When Fe2Ni [C2/m, monoclinic] is calculated with PBEsol, the magnetic moment per atom is 1.98 Bohr magnetons per atom.

When TiCo2Ga (Fm-3m) is measured, the saturation moment per atom is 0.1875 μB. When TiCo2Ga [Fm-3m] is calculated with r2SCAN, the magnetic moment per atom is 0.26 Bohr magnetons per atom.

We ran MS-B86bl on CoPd5 [P-62m, hexagonal] (+2.25% equibiaxial strain in (10-10)) (remark: doubtful: the cells may be in different spin or electronic states, so their differences needn't come from the stated change) and found that its magnetic moment per atom is 0.65 Bohr magnetons per atom.

When Ti3Mn2Fe [P4/mmm] (+1.5% biaxial strain in the (001) plane) is calculated with PBEsol, the magnetic moment per atom is 0.20 Bohr magnetons per atom.

We ran r2SCAN+SOC on MgCo [P4/mmm, tetragonal] and found that its magnetic moment per atom is 0.63 Bohr magnetons per atom.

We ran r2SCAN+rVV10 on FeTaF6 [Fm-3m, cubic] (uniaxially strained by +2% along [001], zero transverse strain) and found that its magnetic moment per atom is 0.38 Bohr magnetons per atom.

We ran HSE06 on LaRhBiO6 [P312] and found that its magnetic moment per atom is 0.11 Bohr magnetons per atom.

When Ba2TiMnO6 [Fm-3m] is calculated with PBEsol+SOC (remark: not the ground state), the magnetic moment per atom is 0.30 Bohr magnetons per atom.

Experimentally, unstrained Mn3Ge (D0_22, I4/mmm) has a saturation moment per atom of 0.23 μB (298 K, composition Mn3.4Ge). We ran WC on L12 Mn3Ge [Pm-3m, cubic] (ε_[001] = +1.2%, uniaxial) and found that its magnetic moment per atom is 1.76 Bohr magnetons per atom.

We ran r2SCAN on Mg2Sc2MoWO8 [C2/m, monoclinic] (ε_[010] = +0.75%, uniaxial) (remark: not the ground state) and found that its magnetic moment per atom is 0.00 Bohr magnetons per atom.

We ran PBEsol on CoPtH6 [R-3, rhombohedral] and found that its magnetic moment per atom is 0.11 Bohr magnetons per atom.

Measurements on unstrained MnFe2Al (Fm-3m) find a saturation moment per atom of 0.3425 μB (2 K, spontaneous magnetization). We ran LDA on MnFe2Al [Fm-3m, cubic] (fixed MnFe2Ga cell) and found that its magnetic moment per atom is 0.50 Bohr magnetons per atom.

When Zr2CuPdAl2 [C2/m] is calculated with AM05 (remark: doubtful: a missing or small moment may come from starting with too little spin, or none), the magnetic moment per atom is 0.00 Bohr magnetons per atom.

When MnFe2Pd3 [P4/mmm, tetragonal] (fixed MnFe2Co3 cell) is calculated with r2SCAN, the magnetic moment per atom is 1.86 Bohr magnetons per atom.

When CrAsSiO [P4/nmm] is calculated with PBEsol, the magnetic moment per atom is 0.00 Bohr magnetons per atom.

When NdScSi [I4/mmm] is calculated with r2SCAN, the magnetic moment per atom is 1.38 Bohr magnetons per atom.

Experimentally, unstrained MnNi3 (Cu3Au type, Pm-3m) has a saturation moment per atom of 1.1 μB (0 K, ordered state). When Cu3Au-type MnNi3 (+0.8% equibiaxial strain in (001)) is calculated with HSE12s (remark: doubtful: the cell isn't fully relaxed), the magnetic moment per atom is 1.66 Bohr magnetons per atom.

We ran r2SCAN-L on Co6N [P-31m, trigonal] and found that its magnetic moment per atom is 1.38 Bohr magnetons per atom.

We ran r2SCAN on MoHfFeAl [P4mm, tetragonal] and found that its magnetic moment per atom is 0.43 Bohr magnetons per atom.

We ran PBEsol on MnAg2 [P4/nmm, tetragonal] (remark: not the ground state) and found that its magnetic moment per atom is 1.11 Bohr magnetons per atom.

We ran mBEEF on WV2C3 [Amm2, orthorhombic] and found that its magnetic moment per atom is 0.25 Bohr magnetons per atom.

We ran PBEsol+SOC on Fe2Pd [Cmmm, orthorhombic] and found that its magnetic moment per atom is 1.92 Bohr magnetons per atom.

We ran r2SCAN on Mn2VO4 [C2/m, monoclinic] (remark: not the ground state) and found that its magnetic moment per atom is 1.57 Bohr magnetons per atom.

We ran AM05 on La3FeNiAu2 [Cm, monoclinic] (remark: not the ground state) and found that its magnetic moment per atom is 0.24 Bohr magnetons per atom.